Computed values

With PET-OMAD-S (machine-learned potential), we obtain for PbTe<sub>3</sub> in P4/mmm, No. 123 an arithmetic mean of the Voigt and Reuss shear moduli of 12.08 GPa, a Hill-averaged Young's modulus of 33.40 GPa, a C<sub>11</sub> of 67.00 GPa, a C<sub>12</sub> of 59.05 GPa, a C<sub>13</sub> of 16.16 GPa and a C<sub>33</sub> of 107.7 GPa.
With GGA-PBEsol, we obtain for CoSn2 in Fm-3m (-1% biaxial strain in the (001) plane) (remark: without LO-TO splitting) a highest phonon wavenumber at q = 0 (without LO–TO splitting) of 191 1/cm.
Calculations on 2H-indium monoarsenide (-4.5% biaxial strain in the (0001) plane) with r²SCAN yield a V/N of 27 A^3/atom. As measured, unstrained InAs (F-43m) has a volume of 27.79 Å³/atom (diffraction).
Calculations on Ba<sub>2</sub>SrMg<sub>2</sub>As<sub>4</sub> in C2/m, No. 12 with GGA-PBEsol yield a polycrystalline transverse sound velocity of 2.396 km s⁻¹ and a Debye temperature (elastic) of 261.7 K.
Calculations on Nb<sub>10</sub>CoIr in C2/m, No. 12 with r²SCAN yield a V/N of 17 A^3/atom.
Calculations on SrSnTe<sub>2</sub> in Cm, No. 8 with HSE yield a m<sub>e</sub>* of 0.33 m₀.
Calculations on MgPd5 in Cmmm (+1.2% biaxial strain in the (001) plane) with rMS-RPBEl yield a DOS within ~0.2 eV of E<sub>F</sub> of 1.011 states/eV per atom, an E<sub>strain</sub> of 2.008 meV atom⁻¹ and a mean in-plane stress (negative in compression) of 1.630 GPa.
Calculations on Ta2CSn in R-3m with r²SCAN yield an E<sub>f</sub> of -0.4 eV/atom.
With GGA-PBEsol, we obtain for NaAsS2 in C2/c (remark: doubtful) a direction-averaged optical dielectric constant of 7.657 and a long-wavelength refractive index n<sub>∞</sub> averaged over polarisation directions of 2.767.
With vdW-DF3-opt1, we obtain for B<sub>3</sub>N<sub>2</sub>P in I-4m2, No. 119 (at 6 GPa) a V/N of 8 A^3/atom.
Calculations on ZnGa2SnN4 in I-4 with GGA-PBEsol yield an E<sub>f</sub> of -0.3 eV/atom.
Calculations on Nb<sub>4</sub>ZnGeC<sub>2</sub> in P-6m2, No. 187 with GGA-PBEsol yield a bulk modulus B<sub>0</sub> of 186 GPa.